| formula | symmetry | system | method | remark | result | lab value |
|---|---|---|---|---|---|---|
| Al<sub>2</sub>Co | #139 | (001) surface plane, slab thickness = 4.1 Å | PBEsol | - | density of states within about 0.2 eV of the Fermi energy 1.282 states/eV per atom | - |
| Ge<sub>2</sub>Sn | #164 | - | PBEsol | - | lattice parameter along the a axis 4.223 Å; cell length c 10.36 Å; calculated density 5.478 g/cm3; average nearest-neighbor distance ⟨d<sub>NN</sub>⟩ 2.513 Å; minimum interatomic distance excluding H atoms 2.464 Å | - |
| AlB<sub>3</sub>N<sub>4</sub> | - | two-dimensional structure | PBEsol | - | E<sub>vac</sub> − E<sub>VBM</sub> 5.7 eV | - |
| Al<sub>4</sub>GaAs<sub>5</sub> | #160 | (11-20) surface plane, slab thickness = 4.1 Å | LDA | - | CBM depth below vacuum 3.8 eV | - |
| Ti<sub>2</sub>ZrHfN<sub>4</sub> | #65 | Pb substitutional on Hf, 1 of 4 replaced | MACE-MPA-0 (machine-learned potential) | - | substitution energy E<sub>sub</sub> 7.7 eV | - |
| Ga<sub>3</sub>InSe<sub>3</sub>S | #156 | Cd substitutional on In, 1 of 4 replaced | LDA | doubtful: it includes the strain energy of another functional's geometry | substitution energy E<sub>sub</sub> 0.9 eV | - |
| PdNiGe | Pmn21 | neutral Ge-on-Pd antisite (site 1 of 2), 24-atom cell, from the pure elements | r2SCAN | doubtful: it includes the strain energy of another functional's geometry | formation energy E<sub>f</sub> 2.2 eV | - |
| InCd | #129 | - | PET-OMAD-S (machine-learned potential) | - | atomic volume 23 Å³ per atom | - |
| cubic antiperovskite Na<sub>3</sub>OCl | - | neutral Cl vacancy, 40-atom simulation cell, with respect to the elemental phases | vdW-DF-C09 | doubtful: it includes the strain energy of another functional's geometry | formation energy E<sub>f</sub> 5.0 eV | - |
| SnHf<sub>2</sub>SiO<sub>8</sub> | #119 | - | PBE0@PBE | - | calculated widest gap in the density of states around E<sub>F</sub> 5.903 eV; calculated electronic gap between occupied and empty levels 5.903 eV | - |
| Al<sub>4</sub>B<sub>2</sub>O | #8 | - | r2SCAN | - | formation enthalpy -0.4 eV atom⁻¹ | - |
| SnGe | #186 | (10-10) surface plane, 7.4 Å thick hydrogen-passivated film | LDA | - | nucleus-to-nucleus film thickness excluding hydrogen atoms 4.850 Å; minimum interatomic distance excluding H atoms 2.602 Å | - |
| GeSiO4 | Cmmm | Bi substituting for Si, 1 in 4 | PBE+D3 | - | substitution energy E<sub>sub</sub> 7.5 eV | - |
| MoNb<sub>2</sub>TiN<sub>4</sub> | #187 | - | PBEsol | - | density of states within about 0.4 eV of the Fermi energy 0.455 states/eV per atom | - |
| PtZrSe<sub>4</sub> | #164 | Sb substitutional on Pt, 1 of 4 replaced | PET-MAD-S 1.6 (machine-learned potential) | doubtful: it includes the strain energy of another functional's geometry | substitution energy E<sub>sub</sub> 1.0 eV | - |
| SnZrS<sub>4</sub> | #10 | - | r2SCAN+D3(BJ) | - | lattice parameter along the a axis 5.896 Å; cell length b 3.653 Å; cell length c 6.411 Å; calculated density 4.068 g/cm3; average nearest-neighbor distance ⟨d<sub>NN</sub>⟩ 2.553 Å; β (conventional cell) 91.54 degrees | - |
| Al2TaNbO8 | Pnc2 | - | PBE0 | - | calculated widest gap in the density of states around E<sub>F</sub> 5.283 eV; calculated electronic gap between occupied and empty levels 5.283 eV | - |
| PdSe<sub>2</sub> | #205 | (001) surface plane, slab thickness = 12.5 Å | r2SCAN | - | work function Φ 5.0 eV | PdSe2 (puckered pentagonal layered, Pbca): work function 4.88 eV (film, 20 layers, Kelvin probe force microscopy) |
| CaFCl | #156 | - | LDA | - | conduction-band effective mass 1.18 mₑ | - |
| S-phase Al<sub>2</sub>CuMg | - | (001) surface plane, slab thickness = 10.6 Å | PBEsol | - | γ<sub>surf</sub> 1.6 J/m^2 | - |
| hexagonal TiB<sub>2</sub> | - | - | PBE | - | density of states within about 0.4 eV of the Fermi energy 0.135 states/eV per atom | - |
| CrB-type NiZr | - | - | PW91 | - | atomic volume 17 Å³ per atom | volume 16.65 Å³/atom (diffraction) |
| Al<sub>2</sub>S<sub>3</sub> | #167 | - | PBE+D3 | - | formation enthalpy -1.2 eV atom⁻¹ | Al2S3 (P61): formation enthalpy -172.9 kcal/mol (298 K, combustion microbomb calorimetry) |
| TiHfO<sub>4</sub> | #109 | (110) surface plane, slab thickness = 7.1 Å | PBEsol | - | γ<sub>surf</sub> 1.1 J/m^2 | - |
| Ag | - | (0001) film, about 7 Å thick, with In for the outermost Ag | PBEsol | - | average nearest-neighbor distance ⟨d<sub>NN</sub>⟩ 2.852 Å; vertical height h between the lowest and highest atoms 5.149 Å; nearest-neighbour distance from a substitution site to the rest of the slab 3.056 Å | - |
| CaF2 | - | (010) film, about 8 Å thick, with Cl for the outermost F | LDA | - | E<sub>vac</sub> − E<sub>VBM</sub> 7.0 eV | - |
| Al<sub>2</sub>GaInN<sub>4</sub> | #111 | neutral N interstitial, 32 atoms per supercell | r2SCAN | - | total spin moment m<sub>s</sub> of the cell 1 Bohr magnetons; largest on-site spin moment 0.377 Bohr magnetons | - |
| rutile HfO<sub>2</sub> | #136 | (100) surface plane, slab thickness = 12.1 Å | PBEsol | doubtful: it includes the strain energy of another functional's geometry | γ<sub>surf</sub> 1.4 J/m^2 | - |
| Na<sub>2</sub>GeS<sub>3</sub> | #36 | - | r2SCAN0 | - | calculated band-gap energy 4.6 eV | - |
| W2Mo2Se3STe4 | - | sheet | HSE06@PBE | doubtful | E<sub>vac</sub> − E<sub>VBM</sub> 5.6 eV | - |
| PbSi<sub>2</sub>Ge<sub>3</sub> | #44 | - | PBEsol | - | lattice parameter along the a axis 4.059 Å; cell length b 12.23 Å; cell length c 5.824 Å; calculated density 5.527 g/cm3; average nearest-neighbor distance ⟨d<sub>NN</sub>⟩ 2.443 Å; closest atom–atom distance 2.394 Å | - |
| HfWO5 | Pmma | neutral Hf vacancy, 28-atom cell | PBEsol | - | mean radial displacement of the defect's first coordination shell (positive outward) 0.068 Å; maximum atomic displacement in the host lattice 0.593 Å | - |